First-principles data

crystal  space group  system  theory  result  measured
Hf<sub>2</sub>Zr<sub>3</sub>CN<sub>4</sub>  R-3m  -  DFT-PBEsol  mean density of states in a window of roughly ±0.2 eV centred on E<sub>F</sub> 0.317 states/eV per atom  -
thortveitite-type YDS  -  [001] axis strained uniaxially by +3%  DFT-r2SCAN  distance from O to its farthest first-shell neighbor 1.639 Å; avg. transverse strain ε<sub>T</sub> -0.987 %  -
ordered Mg<sub>0.5</sub>Cd<sub>0.5</sub>S<sub>0.5</sub>Se<sub>0.5</sub>  P3m1  (10-10) biaxial strain, ε = -2.4%  DFT-PBE  theoretical direct band gap 1.371 eV  -
Ga<sub>2</sub>NSb  P3m1  -  PET-MAD-S 1.6 (machine-learned potential)  E<sub>form</sub> -0.11 eV atom⁻¹  -
PbB<sub>2</sub>CGe  Ima2  external pressure of 3 GPa  MACE-MPA-0 (machine-learned potential)  volume per atom 15.0 Å³ per atom  -
zinc-blende BP  F-43m  -  B3LYP  theoretical direct band gap 4.956 eV  BP (F-43m): smallest direct gap 4.25 eV (film, photo- and electroreflectance)
In<sub>2</sub>GeSiO<sub>7</sub>  Cm  (001) biaxial strain, ε = +2%  DFT-PBEsol  lattice parameter along the a axis 6.713 Å; length of lattice vector b 8.921 Å; length of lattice vector c 4.764 Å; volumetric mass density 5.287 g/cc; average nearest-neighbour interatomic distance 1.765 Å; smallest first-neighbour distance of silicon 1.618 Å  -
AlH<sub>3</sub> (aluminium hydride)  R-3c  [0001] axis strained uniaxially by +2%  DFT-r2SCAN  theoretical direct band gap 2.954 eV  unstrained AlH3 (R-3c): optical gap 3.72 eV (powder, UV-vis diffuse reflectance absorption edge)